Simulation summary

| formula | space group | theory | remark | result | experiment |
|---|---|---|---|---|---|
| RbMoF6 | R-3 | GGA-PBEsol | - | enthalpy of formation -2.68 eV atom⁻¹ | formation enthalpy -2.719 eV/atom (298 K, alkaline hypochlorite hydrolysis calorimetry) |
| CaSn2Te3 | Immm | r2SCAN meta-GGA | without LO-TO splitting | ω_max(Γ) 170 cm-1 | - |